* wurtzite AlP (P63mc): rev-vdW-DF2 single-crystal elastic constant C13 39.76 GPa, single-crystal elastic constant C33 174.7 GPa, single-crystal elastic constant C44 37.97 GPa, Poisson's ratio from the Hill-averaged bulk and shear moduli 0.264, Vickers hardness (empirical model) 7.046 GPa, longitudinal sound velocity vl (polycrystalline) 7.933 km/s [observed: AlP (F-43m): microindentation hardness 5.5 GPa]
* W₂Mo₂S₇Se (Pm): PET-OMAD-S+D3(BJ) (machine-learned potential) lowest zone-center optical phonon frequency (negative if imaginary) 34.60 cm-1
* AlTaO4 (C2/c): PBEsol V/N 9.4 Å³ per atom [observed: AlTaO4 (C2/m): volume 11.73 Å³/atom (diffraction)]
* NaZn₂Al₂ (I4/mmm), applied [001]–[110] shear of +3.6%: PBE average DOS within approximately ±0.2 eV of the Fermi level 0.365 states/eV per atom